Simulation summary

Calculations on NbMo in Pm-3m with r2SCAN meta-GGA yield a D(E) averaged from about 0.2 eV below to about 0.2 eV above E$_F$ of 0.555 states/eV per atom, a mean Fermi velocity ⟨v$_F$⟩ of 8.741 10⁵ m/s, a G$_{VRH}$ of 78.34 GPa, a modulus of elasticity (Hill average) of 210.7 GPa, a second-order elastic constant C$_{11}$ of 389.9 GPa and a second-order elastic constant C$_{12}$ of 144.6 GPa.
Calculations on AlN in P6$_3$/mmc, no. 194 (starting from the NiAs-type structure) with PBE+D3(BJ) yield a cell volume per atom of 8.4 Å³ per atom. Experiment gives AlN (P63mc) a volume of 10.43 Å³/atom (diffraction).
Calculations on Y2Ga2AlInN6 in P1 (P1 order with 57% unlike pairs) with PET-MAD-S 1.6+D3(BJ) (machine-learned potential) yield an energy relative to the P1 ordering with 71% unlike pairs of 0.172 meV per atom.
Calculations on Pd$_2$Ge in P6$_3$/mmc, no. 194 with MACE-MPA-0 (machine-learned potential) yield an E$_f$ of -0.42 eV per atom.
Calculations on LaNi2P2 in I4/mmm with SevenNet-0 (machine-learned potential) yield a cell volume per atom of 15.5 Å³ per atom. Experimentally, it has a volume of 15.47 Å³/atom (diffraction).
With GLLB-SC, we obtain for Ge$_2$SSe in P2$_1$/m, no. 11 (-0.75% [010] uniaxial strain) a directionally averaged hole effective mass (harmonic mean) of 1.101 mₑ.
Calculations on LiSbCr$_4$O$_8$ in Imm2, no. 44 with DFT (PBEsol) yield a crystallographic density D$_x$ of 5.089 g/cm3, an average distance from each atom to its closest neighbor of 1.996 angstrom, an a of 6.049 angstrom, a unit-cell edge length b of 6.050 angstrom, a c of 8.286 angstrom and a mean distance d$_{avg}$ of the 4 nearest atoms from the Sb site of 2.111 angstrom.
With PBE+U, we obtain for Al2 Gd1 Mg1 in #62 an a of 7.388 angstrom, a unit-cell edge length b of 4.404 angstrom and a c of 10.82 angstrom.